Calculated properties

Within PBE+D3(BJ), WMo3Se3Te5 [Pm] (+1.5% biaxial strain in the (001) plane) is found to have a volume of 23 A^3/atom.
Within PET-OMat-S (machine-learned potential), Sn2SeTe [R-3m] (at 3 GPa) is found to have a volume of 28 A^3/atom.
CsHgSb [P63/mmc] was studied in DFT (PBE), where its volume equals 42 A^3/atom.
tetragonal zircon bismuth vanadate [I41/amd] (+1.2% biaxial strain in the (001) plane) was studied in DFT (PBE), where its volume equals 15 A^3/atom. When unstrained BiVO4 (I41/amd) is measured, the volume is 14.63 Å³/atom (diffraction).
Within SevenNet-0 (machine-learned potential), CuGaSn2O6 [R3] is found to have a volume of 12 A^3/atom.
Within DFT (PBE), LaB2C2 [P4/mbm] (+1% biaxial strain in the (001) plane) is found to have a volume of 12 A^3/atom. As measured, unstrained LaB2C2 (P4/mbm) has a volume of 11.55 Å³/atom (diffraction).
Pd4S5F3 [Imm2] (at 6 GPa) was studied in DFT (PBEsol), where its volume equals 16 A^3/atom.
Sn2PO4Cl [Ama2] was studied in DFT (PBEsol), where its volume equals 17 A^3/atom. As measured, it has a volume of 17.37 Å³/atom (diffraction).